DFT results

r2SCAN+rVV10 run on InSb₂S₃ (P3̄m1) finished: bulk modulus = 32 GPa
r²SCAN run on Cu₂CdSiSeS₃ (Pmn2₁) finished: bulk modulus = 77 GPa
r²SCAN run on dysprosium copper manganese oxide (DyCu₃Mn₄O₁₂) (Im3̄) finished: bulk modulus = 232 GPa
r²SCAN run on Ag₂SiSe₃ (P2₁/c) finished: bulk modulus = 36 GPa
r²SCAN run on zinc-blende GeSi finished: bulk modulus = 84 GPa
r²SCAN run on SrInBi (Pnma) finished: bulk modulus = 29 GPa
r2SCAN+rVV10 run on Bi₄O₅I₂ (P2₁/c) finished: bulk modulus = 31 GPa
r2SCAN+rVV10 run on bismuth indium telluride (BiIn₃Te₂) (P3̄m1) finished: bulk modulus = 50 GPa
r2SCAN+rVV10 run on magnesium scandium aluminum oxide (MgScAlO₄) (P2₁/m) finished: bulk modulus = 168 GPa; vs observed: MgScAlO4 (rhombohedral YbFe2O4-type layered, R-3m): bulk modulus 143 GPa (300 K, high-pressure synchrotron powder XRD)
r2SCAN+rVV10 run on rubidium potassium tin oxide (RbKSn₂O₃) (R3̄m) finished: bulk modulus = 33 GPa
r²SCAN run on manganese aluminum silicide (MnAl₂Si) (P4₂/mnm) finished: bulk modulus = 131 GPa
r2SCAN+U run on lithium vanadium oxide (Li₄V₇O₁₂) (C2/m) finished: bulk modulus = 129 GPa